Task: estimate the r2SCAN+D3(BJ)-ATM result for K2NiF4-type Ba₂SnO₄.
Answer: calculated largest spacing between adjacent energy levels near the Fermi level 3.508 eV and calculated HOMO-LUMO energy gap ΔEHL 3.508 eV

Task: estimate the AM05 result for the (100) WRu₃ surface (#139) (7.6-Å-thick slab).
Answer: vacuum work function 4.3 eV

Q: What does r2SCAN+SOC give for a neutral interstitial C atom in AuCu₁₄Zn (#38) (48-atom cell, μi = μi(pure element)) (remark: doubtful: it includes the strain energy of another functional's geometry)?
A: The energy of formation is 2.3 eV.

Q: What does HSE06 give for a substitutional Cr impurity at the Ni site in BaNiO₃ (#186) (sublattice concentration 1/6)?
A: The calculated HOMO-LUMO energy gap ΔEHL is 2.708 eV, the net μ_spin per cell is 2 μB and the highest spin moment of any atom is 1.712 μB.

Q: What does HSE06 give for a neutral Co-site vacancy (site 6 of 6) in Co₃Cu₂ (#8) (30-atom supercell) (remark: doubtful: the run may have ended in a false, metastable or unconverged electronic or spin state)?
A: The DOS near EF (about ±0.4 eV) is 0.273 states/eV per atom, the spin polarization near the Fermi level is -24.09 %, the net μ_spin per cell is 33.09 μB and the highest spin moment of any atom is 2.153 μB.

Q: What does HSE12 give for Rh2Te (P31m)?
A: The DOS near EF (about ±0.4 eV) is 0.321 states/eV per atom.

Q: What does PBEsol give for chalcopyrite CuAlSe₂ (#122)?
A: The C33 is 98.49 GPa, the C44 is 40.45 GPa, the Poisson's ratio (Voigt–Reuss–Hill average) is 0.323, the aggregate compressional wave velocity VP is 4.828 km/s, the transverse sound velocity vt of the polycrystalline aggregate is 2.469 km/s and the Debye temperature from elastic constants is 296.9 K.

Q: What does DD-PBE0 give for MgTl₂SnS₄ (#121)?
A: The calculated largest spacing between adjacent energy levels near the Fermi level is 1.600 eV and the calculated HOMO-LUMO energy gap ΔEHL is 1.600 eV.

Task: estimate the r2SCAN result for the (001) surface of CeAgSi2 (Cmcm) (4.1 Å film).
Answer: magnetization M 0.2 μ_B/atom

Task: estimate the PET-MAD-S 1.6 (machine-learned potential) result for Mo₄N₃ (#44).
Answer: formation energy -0.5 eV atom⁻¹

Task: estimate the HSE06 result for Fe5Si3 (P63/mcm).
Answer: DOS near EF (about ±0.4 eV) 0.240 states/eV per atom, spin polarization near the Fermi level -23.45 % and highest spin moment of any atom 2.530 μB
When Fe5Si3 (P63/mcm) is measured, the ordered moment is 1.55 μB (Mn5Si3 type, for Fe, other of two inequivalent Fe sites).

Q: What does r2SCAN give for a substitutional Ir impurity at the In site in 2H-InAs (sublattice concentration 1/18)?
A: The calculated largest spacing between adjacent energy levels near the Fermi level is 0.221 eV and the calculated HOMO-LUMO energy gap ΔEHL is 0.055 eV.
In experiments on InAs (wurtzite, P63mc), the band gap is 0.48 eV (nanostructure, 10 K, polarized photocurrent spectroscopy).

Task: estimate the PET-OMAD-S (machine-learned potential) result for a substitutional vanadium impurity at the Hf site in Hf₆O (#148) (sublattice concentration 1/24).
Answer: substitutional energy 1.0 eV

Q: What does HLE16 give for the (11-20) surface of MnPbTeO6 (P312) (5.1 Å film) (remark: not the ground state)?
A: The calculated band gap is 0.8 eV.

Task: estimate the HSE06 result for the (100) surface of La3Co2Si2N3 (I4/mmm) (7.5 Å film).
Answer: DOS near EF (about ±0.2 eV) 0.222 states/eV per atom

Q: What does r2SCAN+rVV10 give for CrAg₇ (#225)?
A: The DOS near EF (about ±0.4 eV) is 0.288 states/eV per atom, the spin polarization near the Fermi level is -9.20 % and the highest spin moment of any atom is 4.173 μB.